At the r²SCAN level, wurtzite AlN [P6_3mc] shows an elastic stiffness constant C33 of 387.8 GPa, an elastic stiffness constant C44 of 124.0 GPa, a ν_VRH of 0.239, a calculated Vickers hardness (empirical relation) of 20.21 GPa, a polycrystalline P-wave velocity of 10.92 km s⁻¹ and a speed of sound (shear waves, polycrystal) of 6.390 km s⁻¹. In the lab, AlN (P63mc) shows a C33 of 389 GPa, a C44 of 125 GPa, a Poisson's ratio of 0.25 (ceramic, hot-pressed), a Vickers hardness of 1200 kgf/mm², or 11.77 GPa (hexagonal), a longitudinal speed of sound of 11 km/s and a transverse speed of sound of 6333 m/s, or 6.333 km/s (wurtzite). According to PBEsol, CdZnSSe [P3m1] has an elastic stiffness constant C33 of 112.9 GPa, an elastic stiffness constant C44 of 17.83 GPa, a ν_VRH of 0.347, a polycrystalline P-wave velocity of 4.237 km s⁻¹, a speed of sound (shear waves, polycrystal) of 2.052 km s⁻¹ and a Debye temperature derived from elastic moduli of 239.4 K. At the PBE+D3(BJ) level, MgN2Si [R3m] (lattice parameters set to MgGeN2 values) shows an elastic stiffness constant C33 of 236.0 GPa, an elastic stiffness constant C44 of 54.32 GPa, a ν_VRH of 0.211, a polycrystalline P-wave velocity of 8.005 km s⁻¹, a speed of sound (shear waves, polycrystal) of 4.844 km s⁻¹ and a Debye temperature derived from elastic moduli of 691.1 K. In the lab, unstrained MgN2Si (Pna21) shows a Poisson's ratio of 0.246 (powder), a longitudinal speed of sound of 10.33 km/s (polycrystal), a transverse speed of sound of 5.99 km/s (polycrystal) and a Debye temperature of 900 K (polycrystal, from elastic constants). According to r²SCAN, Si3Sn [P-4m2] has an elastic stiffness constant C33 of 133.2 GPa, an elastic stiffness constant C44 of 62.46 GPa, a ν_VRH of 0.230, a calculated Vickers hardness (empirical relation) of 7.832 GPa, a polycrystalline P-wave velocity of 6.419 km s⁻¹ and a speed of sound (shear waves, polycrystal) of 3.801 km s⁻¹. According to PBE, N8Sn3Ti3 [P-6] has an elastic stiffness constant C33 of 259.3 GPa and an elastic stiffness constant C44 of 34.10 GPa. According to PBE, NaSbF4 [R-3m] has an elastic stiffness constant C33 of 58.34 GPa and an elastic stiffness constant C44 of 21.85 GPa. At the PBE+D3(BJ) level, PSn2 [I4_1/amd] shows an elastic stiffness constant C33 of 110.3 GPa and an elastic stiffness constant C44 of 19.82 GPa. According to PBE, beta-Ge3N4 [P63/m] has an elastic stiffness constant C33 of 385.2 GPa, an elastic stiffness constant C44 of 65.64 GPa, a ν_VRH of 0.303, a calculated Vickers hardness (empirical relation) of 11.91 GPa, a polycrystalline P-wave velocity of 7.399 km s⁻¹ and a speed of sound (shear waves, polycrystal) of 3.930 km s⁻¹. Experimentally, Ge3N4 (Fd-3m) has a Vickers hardness of 28 GPa (load 1 N).